DFT results

Q: What does r2SCAN+rVV10 give for Cs4AuCuAs2 [C2/m] (+1.5% uniaxial strain along [100])?
A: The volume is 34.5 Å3/atom.

Experiment gives CdS (F-43m) a volume of 24.81 Å³/atom (diffraction).
Q: What does DFT-r2SCAN give for cubic CdS [F4̄3m]?
A: The volume is 25.5 Å3/atom.

Q: What does r2SCANh give for FrLuTe2 [P63/mmc]?
A: The volume is 39.2 Å3/atom.

Task: estimate the PET-OMAD-S (machine-learned potential) result for K₂LaTlI₆ (potassium lanthanum thallium iodide) [R3].
Answer: volume 47.2 Å3/atom

Task: estimate the DFT-PBEsol result for HgZnSTe [R3m].
Answer: volume 26.5 Å3/atom

Task: estimate the r2SCAN+D3(BJ) result for BaSr4N2S2 [C2/m].
Answer: volume 25.7 Å3/atom

Task: estimate the optB86b-vdW result for TiAgAl5 [P4/mmm].
Answer: volume 17.1 Å3/atom

Task: estimate the rVV10 result for BiP₃S₆ [P2₁/m].
Answer: volume 22.7 Å3/atom

Q: What does AM05 give for Sr₂AuSb (strontium gold antimonide) [P4/mmm]?
A: The volume is 29.8 Å3/atom.

Q: What does SCAN+rVV10 give for Sc₂HfInC (scandium hafnium indium carbide) [P4/mmm]?
A: The volume is 18.1 Å3/atom.

Task: estimate the r2SCAN+SOC result for Ti₃NbIn₂ intermetallic [P4/mmm] (at 10 GPa).
Answer: volume 17.2 Å3/atom

Task: estimate the DFT-PBEsol result for AgMnAlTe₃ (silver manganese aluminum telluride) [Cm] (remark: not the ground state).
Answer: volume 29.9 Å3/atom